First-principles data

When hexagonal LiSnYb (P-6m2, No. 187) is calculated with r2SCAN, the computed band gap is 0.00 eV.
We ran QSGW on orthorhombic AsRhS (Pmn21, No. 31) and found that its computed band gap is 0.57 eV. When AsRhS (phase not stated) is measured, the band gap is 1.2 eV.
When tetragonal lead lutetium tantalate (I4, No. 79) is calculated with HSE06, the computed band gap is 3.53 eV.
When hexagonal Al3CoSi2Y3 (P-62m, No. 189) is calculated with r2SCAN, the computed band gap is 0.00 eV.
When orthorhombic mercury telluride (Pnma, No. 62) is calculated with HSE06, the computed band gap is 0.87 eV. Experiment gives HgTe (zincblende, F-43m) a band gap of 0.0 eV (298 K, zero-gap, direct).
When monoclinic F8MnSb (C2/c, No. 15) is calculated with r²SCAN+U+rVV10, the computed band gap is 2.86 eV.
When hexagonal CaCu2H2 (P6/mmm, No. 191) is calculated with r2SCAN, the computed band gap is 0.00 eV.
We ran PBE on Ta2MnSi6 (C222) and found that its computed band gap is 0.00 eV.
We ran r2SCAN on La2MgSb2 (P4/mbm) and found that its computed band gap is 0.00 eV.
When monoclinic thallium tetrafluoroaluminate (C2/c, No. 15) is calculated with LDA, the computed band gap is 4.32 eV.
We ran r²SCANh on MgSnN2 (Pmn21) and found that its computed band gap is 1.23 eV. Experimentally, MgSnN2 (alloy, Fm-3m) has a band gap of 2.3 eV.
When ZnAl2S4 (Fd-3m) is calculated with HSEsol, the computed band gap is 3.36 eV. As measured, it has a band gap of 3.42 eV (spinel).
We ran r²SCAN+U on monoclinic CrGeHO4 (Pm, No. 6) and found that its computed band gap is 2.97 eV.
We ran HSE06 on orthorhombic CuKS3Th (Cmcm, No. 63) and found that its computed band gap is 2.99 eV. Experimentally, it has an optical gap of 2.95 eV (at an unstated temperature, by optical spectroscopy).
When Cs2SnF6 (P-3m1) is calculated with HSE06, the computed band gap is 8.11 eV.
When orthorhombic calcium plumbate (Pbam, No. 55) is calculated with HSE06, the computed band gap is 2.78 eV. As measured, Ca2PbO4 (Pbam) has a band gap of 2.94 eV (orthorhombic, powder).